Volume: calculated and measured

CaAlF5 (C2/c). Calculations give 11.41 Å³/atom with DFT (r2SCAN). In the lab it is 13.09 Å³/atom (diffraction).

RbLi2(IO3)3 (P21/c). Calculations give 16.21 Å³/atom with DFT (r2SCAN). Measurements give 16.21 Å³/atom (diffraction).

PrN (Fm-3m). Calculations give 17.68 Å³/atom with MACE-MPA-0 (machine-learned potential), 16.29 Å³/atom with DFT (PBE), 16.12 Å³/atom with DFT (r2SCAN), 17.78 Å³/atom with SevenNet-0 (machine-learned potential) and 15.39 Å³/atom with DFT (PBEsol). In the lab it is 17.12 Å³/atom (diffraction), 16.73 Å³/atom (diffraction) and 18.63 Å³/atom (diffraction).

YbAu2 (I4/mmm). Calculations give 20.08 Å³/atom with DFT (PBEsol), 20.34 Å³/atom with PET-OMat-S (machine-learned potential), 20.82 Å³/atom with DFT (r2SCAN), 20.35 Å³/atom with r2SCAN+rVV10 and 21.46 Å³/atom with DFT (PBE). Experiment gives 19.53 Å³/atom (diffraction).

BaSiN2 (Cmce). Calculations give 15.24 Å³/atom with DFT (r2SCAN), 15.15 Å³/atom with hybrid DFT (HSE06), 15.68 Å³/atom with MACE-MPA-0 (machine-learned potential), 14.54 Å³/atom with DFT-LDA, 15.1 Å³/atom with AFQMC on the volume (with the RPA's size correction), 15.04 Å³/atom with DFT (PBEsol), 15.68 Å³/atom with DFT (PBE) and 15.06 Å³/atom with r2SCAN+rVV10. In the lab it is 15.09 Å³/atom (150 K, diffraction).

cubic Cr3B7O13Br. Calculations give 9.32 Å³/atom with r2SCAN+U and 9.29 Å³/atom with DFT (r2SCAN). In the lab it is 9.30 Å³/atom (diffraction).

Al7C3N3 (P63mc). Calculations give 11.12 Å³/atom with DFT (PBEsol) and 11.09 Å³/atom with DFT (r2SCAN). Measurements give 10.99 Å³/atom (diffraction).

RbLaSe2 (R-3m). Calculations give 34.05 Å³/atom with MS2, 34.31 Å³/atom with DFT (r2SCAN), 33 Å³/atom with DFT (PBEsol), 33.27 Å³/atom with PET-OMat-S+D3(BJ) (machine-learned potential), 35.08 Å³/atom with LAK, 34.73 Å³/atom with DFT (PBE), 31.82 Å³/atom with DFT-LDA and 34.26 Å³/atom with hybrid DFT (HSE06). In the lab it is 33.60 Å³/atom (153 K, diffraction).

Y2Mo3O12 (P-421m). Calculations give 16.86 Å³/atom with DFT (r2SCAN). Measurements give 16.54 Å³/atom (293 K, diffraction).

C5H5Br3GaN (P21/c). Calculations give 16.01 Å³/atom with r2SCAN+rVV10, 16.1 Å³/atom with HSE06+D3(BJ), 18.66 Å³/atom with BEEF-vdW, 16.31 Å³/atom with PET-MAD-S 1.6+D3(BJ) (machine-learned potential), 16.1 Å³/atom with rVV10, 16.26 Å³/atom with r2SCAN+D3(BJ) and 14.38 Å³/atom with DFT-LDA. Experiment gives 16.45 Å³/atom (123 K, diffraction).

C12H14MnN4O14 (P-1). Calculations give 9.26 Å³/atom with r2SCAN+U+rVV10, 9.19 Å³/atom with r2SCAN+rVV10, 10.65 Å³/atom with BEEF-vdW and 9.432 Å³/atom with rVV10. Measurements give 9.99 Å³/atom (297 K, diffraction).

BiF5 (I4/m). Calculations give 14.47 Å³/atom with r2SCAN+D4, 18.28 Å³/atom with hybrid DFT (HSE06), 14.97 Å³/atom with DFT (r2SCAN), 15.79 Å³/atom with CHGNet 0.3.0+D3(BJ) (machine-learned potential), 15.67 Å³/atom with PET-OMat-S+D3(BJ) (machine-learned potential), 15.46 Å³/atom with rev-vdW-DF2, 15.74 Å³/atom with PBE+D3 and 14.05 Å³/atom with r2SCAN+rVV10. In the lab it is 15.26 Å³/atom (diffraction).

UIrGa5 (P4/mmm). Calculations give 18.45 Å³/atom with MACE-MPA-0 (machine-learned potential), 18.19 Å³/atom with DFT (PBE), 17.02 Å³/atom with DFT-LDA, 18.24 Å³/atom with SevenNet-l3i5 (machine-learned potential), 17.56 Å³/atom with DFT (PBEsol), 18.07 Å³/atom with DFT (r2SCAN), 17.64 Å³/atom with hybrid DFT (HSE06) and 17.25 Å³/atom with MS0. Experiment gives 17.96 Å³/atom (diffraction).

Li2(OH)I (Pnma). Calculations give 17.6 Å³/atom with HSE06+D3, 19.65 Å³/atom with DFT (PBE), 18.59 Å³/atom with r2SCAN+rVV10, 20.29 Å³/atom with MACE-MPA-0 (machine-learned potential), 19.08 Å³/atom with LAK, 19.13 Å³/atom with DFT (r2SCAN), 19.82 Å³/atom with SevenNet-l3i5 (machine-learned potential) and 18.72 Å³/atom with DFT (PBEsol). Measurements give 19.12 Å³/atom (diffraction).

Ag2O3 (Fdd2). Calculations give 12.69 Å³/atom with hybrid DFT (HSE06), 12.53 Å³/atom with PET-OMat-S+D3(BJ) (machine-learned potential), 11.85 Å³/atom with DFT-LDA, 12.31 Å³/atom with r2SCAN+D4+SOC, 12.51 Å³/atom with DFT (r2SCAN), 12.06 Å³/atom with PBEsol+U+D3, 12.79 Å³/atom with MACE-MPA-0+D3(BJ) (machine-learned potential) and 12.33 Å³/atom with DFT (PBEsol). Experiment gives 12.36 Å³/atom (diffraction).

cubic Rb2MnF6. Calculations give 18.42 Å³/atom with DFT (PBE), 17.75 Å³/atom with AM05, 16.84 Å³/atom with DFT (PBEsol), 18.38 Å³/atom with PET-OMat-S (machine-learned potential), 17.53 Å³/atom with PET-OMat-S+D3(BJ) (machine-learned potential), 16.21 Å³/atom with r2SCAN+U+rVV10, 18.49 Å³/atom with MACE-MPA-0 (machine-learned potential) and 16.78 Å³/atom with DFT (r2SCAN). In the lab it is 16.64 Å³/atom (diffraction).